{"compound": "LuHS", "space_group": "P-6m2", "method": "HSE", "theoretical band gap [eV]": 2.30}
{"compound": "cesium ruthenium platinum phosphide (CsRuPt₃P₂)", "space_group": "Amm2, no. 38", "method": "r²SCAN", "theoretical band gap [eV]": 0.00}
{"compound": "Na₅SbS₄I₂", "space_group": "Amm2, no. 38", "method": "DD-RSH-CAM with spin-orbit coupling", "theoretical band gap [eV]": 3.92}
{"compound": "strontium cadmium phosphide (SrCd₂P₂)", "space_group": "P3̄m1, no. 164", "method": "HSE", "theoretical band gap [eV]": 1.54, "experimental value": "band gap 1.29 eV (a direct gap, at 298 K, by photoluminescence, on a powder)"}
{"compound": "SrZn2N2", "space_group": "P-3m1", "method": "HSE", "theoretical band gap [eV]": 1.72, "experimental value": "band gap 1.6 eV (powder)"}
{"compound": "Ge₂Te₃I₄", "space_group": "P3̄m1, no. 164", "method": "HSE", "theoretical band gap [eV]": 1.11}
{"compound": "Cs3AgO", "space_group": "Pm-3m", "method": "r²SCAN", "theoretical band gap [eV]": 0.00}
{"compound": "cesium mercury iodide (Cs₂Hg₃I₈)", "space_group": "Cm, no. 8", "method": "HSE", "theoretical band gap [eV]": 2.64}
{"compound": "Y₂Po₃O₉", "space_group": "C2, no. 5", "method": "HSE", "theoretical band gap [eV]": 3.09}
{"compound": "α-TeI", "space_group": "P1̄, no. 2", "method": "HSE", "theoretical band gap [eV]": 1.43, "experimental value": "optical gap 1.32 eV (α, single crystal, 300 K, allowed transition, optical absorption)"}
{"compound": "intermetallic VReRhGa", "space_group": "F4̄3m, no. 216", "method": "r²SCAN", "theoretical band gap [eV]": 0.00}
{"compound": "LaPaN₂Se", "space_group": "Amm2, no. 38", "method": "HSE", "theoretical band gap [eV]": 2.73}